Calculated properties

GAM gives VMoPt4 (Pmmm) a V/N of 15.1 Å^3/atom.

DFT-HSE06 predicts that Al5AsSb4 (R3m) (+3% uniaxial strain along [1-100]) has a V/N of 28.5 Å^3/atom.

DFT-HSE06 predicts that SnGe2Si2 (Cm) has a V/N of 23.8 Å^3/atom.

optPBE-vdW gives BaMgGa2Al (I-4m2) a V/N of 24.4 Å^3/atom.

MACE-MPA-0 (machine-learned potential) predicts that Y2CoPtB (P4/mmm) (+3% biaxial strain in the (110) plane) has a V/N of 19.2 Å^3/atom.

DFT-PBEsol predicts that CaMgSeS (Amm2) (-3.6% uniaxial strain along [010]) has a V/N of 22.9 Å^3/atom.

DFT (LDA) gives Pd2Cu3In (P-62m) a V/N of 13.6 Å^3/atom.

DFT-r2SCAN gives Ca2MgBiAs (Cmc21) a V/N of 27.9 Å^3/atom.

DFT (LDA) gives Ca4TeSI2 (P2/m) a V/N of 28.1 Å^3/atom.

DFT-r2SCAN gives In3Ga2P3As2 (Imm2) a V/N of 24.5 Å^3/atom.

rev-vdW-DF2 predicts that CuHf2As3 (P-4m2) has a V/N of 18.2 Å^3/atom.

DFT-r2SCAN gives AlInSSe2 (Cc) a V/N of 26.9 Å^3/atom.

SevenNet-0 (machine-learned potential) predicts that Hf2NiAu (P4mm) has a V/N of 18.0 Å^3/atom.

DFT (LDA) predicts that A15 Cr3Pt (Pm-3n) (at 6 GPa) has a V/N of 11.8 Å^3/atom. In experiments on Cr3Pt (Pm-3n) at ambient pressure, the volume is 13.03 Å³/atom (diffraction).

PET-OMat-S (machine-learned potential) predicts that TaNb5N6 (P-62m) has a V/N of 10.9 Å^3/atom.

DFT-r2SCAN predicts that Ru2Pt (Immm) has a V/N of 14.1 Å^3/atom.